Simulation summary

trigonal AlBN2 (11-20) surface (P3m1), film thickness 7.2 Å by PBE0@PBE -> calculated smallest direct gap 4.394 eV
WSeTe (Pm) by r2SCAN+D3(BJ) -> calculated smallest direct gap 1.108 eV
alpha-tin monoxide (P4/nmm), 2D slab, 3 ML by DFT-PBEsol -> calculated smallest direct gap 1.827 eV; vs measured: bulk SnO (P4/nmm): smallest direct gap = 2.5 eV
SnGeS2 (Pmc21) by HSE06@PBE -> calculated smallest direct gap 1.790 eV
tetragonal yttrium oxyiodide (P4/nmm), 2D slab, 1 ML by DFT (LDA) -> calculated smallest direct gap 3.751 eV
LiSbTe2 (P-3m1) by DFT-HSE06 -> calculated smallest direct gap 1.112 eV
monoclinic ordered HfSnS1.5Se2.5 (Cm), 2D slab, 1 ML by r2SCAN+D3(BJ) -> calculated smallest direct gap 1.647 eV
cesium magnesium chloride, (11-20) thin film, roughly 7 angstroms thick, using the ordered phase's crystallographic axes, outermost chlorine atoms replaced by iodine by DFT-r2SCAN -> calculated smallest direct gap 4.199 eV
trigonal ordered Ge0.25Si0.75 (11-20) surface (P3m1), 7.7 Å film with H-terminated surfaces by DFT-HSE06 -> calculated smallest direct gap 2.753 eV
monoclinic ordered MoS1.5Se0.5 (Cm), 2D slab, 1 ML by SCAN -> calculated smallest direct gap 1.799 eV
tetragonal NaZnP (100) surface (P4/nmm), film thickness 8.0 Å by PBE+D3 -> calculated smallest direct gap 0.788 eV
4H-tin disulfide, 2D slab, 1 ML by RPBE+D3 -> calculated smallest direct gap 1.925 eV; vs measured: bulk SnS2 (CdI2 type, P-3m1): smallest direct gap = 2.88 eV (single crystal, forbidden direct transitions, optical absorption)
Ge4Si (C2/m) by DFT-r2SCAN -> calculated smallest direct gap 1.094 eV; vs measured: Si0.2Ge0.8 (hexagonal (lonsdaleite, 2H) random alloy, P63/mmc): band gap = 0.57 eV (nanostructure, 4 K, photoluminescence)
orthorhombic GaTeCl (Pnnm), 2D slab, 1 ML by PBE0@PBE -> calculated smallest direct gap 3.968 eV
orthorhombic ordered Ge0.5Si0.5O2 (010) surface (Cmmm), film thickness 6.1 Å by MS2 -> calculated smallest direct gap 2.845 eV
thortveitite-type cadmium pyrovanadate by rSCAN -> calculated smallest direct gap 2.951 eV
wurtzite SiGe (P63mc), (11-20) surface, 3.9 Å film, hydrogen-capped by GLLB-SC -> calculated smallest direct gap 4.913 eV
monoclinic BaSnS2 (P21/c) by HSE06@PBE -> calculated smallest direct gap 2.455 eV; vs measured: band gap = 2.4 eV (monoclinic)
zinc-blende ZnS (110) surface, film thickness 9.6 Å by HSE06@PBE -> calculated smallest direct gap 3.443 eV; vs measured: bulk ZnS (zincblende, F-43m): band gap = 3.85 eV (19 K, measured value quoted from literature)
MgZnCl4 (P2/m), sheet, 1 layer by LDA (VWN) -> calculated smallest direct gap 4.411 eV
rhombohedral InGaO3 (0001) surface (R-3), film thickness 18.8 Å by vdW-DF-C09 -> calculated smallest direct gap 1.680 eV; vs measured: bulk InGaO3 (β-Ga2O3 type, C2/m): band gap = 3.3 eV (approximate)
2H-gallium phosphide by PBE0@PBE -> calculated smallest direct gap 2.830 eV; vs measured: GaP (P63mc): band gap = 2.19 eV (nanostructure, film, 10 K, photoluminescence excitation)
magnesium metasilicate ilmenite (0001) surface, film thickness 9.1 Å by HSE06@PBE -> calculated smallest direct gap 5.690 eV; vs measured: bulk MgSiO3 (enstatite, Pbca): band gap = 8.8 eV (300 K, normal-incidence specular reflectance)
monoclinic Sn2GeSSe5 (Cm), 2D slab, 3 ML by DFT-r2SCAN -> calculated smallest direct gap 0.663 eV